- cubic antiperovskite OSiSr₃: MACE-MPA-0 (machine-learned potential) formation enthalpy -1.35 eV per atom
- C₄HfNbSi₂ (space group Pm, no. 6), periodic 1/1 multilayer: WC DOS within ~0.4 eV of EF 0.285 states/eV per atom
- Ni2SnTe2, sheet: r2SCAN+D3(BJ) WF 5.08 eV
- AlCo₂Cu₂GaRu₂ (space group P4mm, no. 99), periodic 1/1 multilayer: PBEsol cell volume per atom 12.1 Å³ per atom
- GaLaSe₂ (space group Pmn2₁, no. 31): PBEsol median photon energy hν for optical transitions 3.586 eV, hole effective mass (harmonic mean over directions) 0.296 m_0
- GeHf₂O₈Si (space group P2/c, no. 13), periodic 2/2 multilayer: PBEsol hole effective mass (harmonic mean over directions) 2.460 m_0
- D019 AlTi₃: HSE06 cell volume per atom 16.4 Å³ per atom [lab value: volume 16.72 Å³/atom (300 K, diffraction)]
- B₃CoTi (space group Cmcm, no. 63): PBEsol+DMFT largest screened d-shell local moment in the paramagnetic phase 0.093 μ_B, maximum instantaneous local moment of a d shell 1.556 μ_B, quasiparticle mass renormalisation 1.198